Simulation summary

[HSE06] InSnBr3 in Cmcm: calculated band-gap energy = 2.2 eV
[HSE06] ZrI2 in Pmn21: calculated band-gap energy = 0.7 eV [experiment: band gap 0.1 eV (β (WTe2 type), approximate, electrical)]
[r²SCAN] Th₂GeON in No. 156: calculated band-gap energy = 0.0 eV
[HSE06] GaS in No. 166: calculated band-gap energy = 2.4 eV [experiment: GaS (3-layer polytype, R-3m): band gap 2.55 eV (film, room-temperature photoluminescence)]
[HSE06] LiBa₄N₂F₃ in No. 12: calculated band-gap energy = 2.3 eV
[HSE06] NaBCNH3 in P-3m1: calculated band-gap energy = 6.7 eV
[r²SCAN] Ni₂BeP₂ in No. 139: calculated band-gap energy = 0.0 eV
[r²SCAN] Y₄OsBr₄ in No. 15: calculated band-gap energy = 0.9 eV